Simulation summary

| Crystal | Space group | System | Theory | Remark | Result | expt. |
|---|---|---|---|---|---|---|
| MnS2 | Pnnm | - | RPBE | - | D(E) averaged from about 0.2 eV below to about 0.2 eV above E_F 0.286 states/eV per atom; maximum site-projected spin moment 1.285 μB | MnS2 (pyrite, Pa-3): ordered moment = 5 μB (for Mn) |
| Ti2BiKO6 | Fm-3m | - | r2SCAN | - | cell volume per atom 12 Å³/atom | - |
| Fe3Pt4Ni5 | Pmmm | - | MACE-MPA-0 (machine-learned potential) | - | cell volume per atom 13 Å³/atom | - |
| TiVW2N2 | C2221 | - | PET-OMat-S (machine-learned potential) | - | cell volume per atom 12 Å³/atom | - |
| NbFePb2O6 | P4/mmm | +1.5% equibiaxial strain in (100) | PBEsol | - | net magnetic moment μ 0.4 μ_B/atom | - |
| WC-type ZrS | P-6m2 | - | PBE | doubtful | D(E) averaged from about 0.2 eV below to about 0.2 eV above E_F 0.119 states/eV per atom | - |
| purple plague (Al2Au) | - | at a pressure of 4 GPa | EAM (force field) | - | cell volume per atom 19 Å³/atom | Al2Au (Fm-3m) at ambient pressure: volume = 18.00 Å³/atom (diffraction) |
| Sc2Ge2Te5 | P-3m1 | +2.4% equibiaxial strain in (0001) | HSE03 | - | theoretical VBM–CBM gap 0.9 eV | - |
| MoTiSe2S2 | P-6m2 | -1% equibiaxial strain in (0001) | LDA | - | D(E) averaged from about 0.2 eV below to about 0.2 eV above E_F 0.259 states/eV per atom | - |
| YScInN3 | Imm2 | - | PBEsol | - | ΔE_f -1.2 eV/atom | - |
| VHfN2 | P4/mmm | spin-paired calculation | PBE | - | D(E) averaged from about 0.4 eV below to about 0.4 eV above E_F 0.728 states/eV per atom | - |
| NiB | P63/mmc | in the unit cell of RhB | PBEsol | - | D(E) averaged from about 0.2 eV below to about 0.2 eV above E_F 0.643 states/eV per atom; Fermi velocity averaged over the Fermi surface 3.871 10⁵ m/s; maximum site-projected spin moment 0.000 μB | - |
| CdMgGe2O4 | P4mm | - | LDA | - | ΔE_f -1.6 eV/atom | - |
| AgNiCu2 | F-43m | - | PBE | - | D(E) averaged from about 0.2 eV below to about 0.2 eV above E_F 0.468 states/eV per atom; Fermi velocity averaged over the Fermi surface 5.705 10⁵ m/s | - |
| defect chalcopyrite Al2CdTe4 | - | - | HSE06@PBE | - | theoretical direct gap E_g,dir 2.303 eV | - |
| VWS4 | P-3m1 | - | PBE+D3(BJ) | - | net magnetic moment μ 0.1 μ_B/atom | - |
| Hg2ZnSTe2 | P3m1 | in the unit cell of CdHg2STe2 | MACE-MPA-0 (machine-learned potential) | - | Hill-averaged shear modulus G_H 15.09 GPa; E_Hill 38.61 GPa; elastic tensor component C11 48.43 GPa; elastic tensor component C12 20.87 GPa; elastic tensor component C13 14.08 GPa; elastic tensor component C33 68.87 GPa | - |
| Co3RhFe4 | P4/mmm | -3.6% equibiaxial strain in (001) | optB88-vdW | - | D(E) averaged from about 0.2 eV below to about 0.2 eV above E_F 0.907 states/eV per atom; electron spin polarization in an energy window around E_F -61.05 %; maximum site-projected spin moment 2.790 μB | - |
| SnIn2AgAu4 | Pmm2 | - | PBEsol | - | unit-cell parameter a 3.451 Å; lattice constant b 4.374 Å; unit-cell edge length c 10.56 Å; ρ 12.96 g/cm3; average nearest-neighbor distance 2.792 Å | - |
| antifluorite Li2Te | Fm-3m | at 1 GPa | r2SCAN+D3(BJ) | - | cell volume per atom 22 Å³/atom | Li2Te (Fm-3m) at ambient pressure: volume = 22.93 Å³/atom (diffraction) |
| Ga2AsSb | P-4m2 | in the unit cell of In2AsSb | PBE | doubtful | elastic tensor component C44 23.24 GPa; Poisson's ratio (Hill) 0.030; longitudinal acoustic velocity (polycrystalline average) 3.211 km s⁻¹; polycrystalline transverse sound velocity 2.235 km s⁻¹; θ_D from the mean sound velocity 225.4 K | - |
| ZnCdO2 | P3m1 | (0001) biaxial strain, ε_∥ = +4.5%, ε_⊥ = 0 | PBE | - | frequency of the lowest Γ-point optical mode (negative values denote imaginary frequencies) 76.35 cm-1 | - |
| MoSTe | R3m | - | MACE-MPA-0 (machine-learned potential) | doubtful: it includes the strain energy of another functional's geometry | ΔE_f -0.5 eV/atom | - |
| AlCuSSe | Pmm2 | - | r2SCAN | - | ΔE_f -0.9 eV/atom | - |